## Ag2CuBi (No. 25)
GGA-PBEsol results
calculated VBM–CBM gap: 0.00 eV

## TaSSe (No. 187), at 1 GPa
PBE+D3(BJ) results
calculated VBM–CBM gap: 0.00 eV
lab value: TaSSe (phase not stated) at ambient pressure: band gap = 0 eV (a metal, no gap)

## InBN2 (R3m)
HSE06@PBE results
calculated VBM–CBM gap: 1.90 eV

## Pb3Zr2TiO9 (No. 38), (100) biaxial strain, ε = -1.5%
r²SCAN+rVV10 results
calculated VBM–CBM gap: 3.06 eV

## Ti2TaMoSe8 (No. 25), (010) biaxial strain, ε = -2.4%
DFT-LDA results
calculated VBM–CBM gap: 0.00 eV

## titanium dioxide (TiO2) (No. 62)
r2SCAN meta-GGA results
calculated VBM–CBM gap: 3.55 eV
lab value: TiO2 (phase not stated): band gap = 3.22 eV

## InB2AlP4 (No. 38), uniaxial ε_[001] = +2%, ε⊥ = 0
GGA-PBE results
calculated VBM–CBM gap: 0.42 eV

## MoSSe (No. 8), at 1 GPa
PBE+D3(BJ) results
calculated VBM–CBM gap: 0.62 eV
lab value: MoSSe (P3m1): band gap = 1.96 eV (film, 1 layer, 13 K, scanning tunnelling spectroscopy)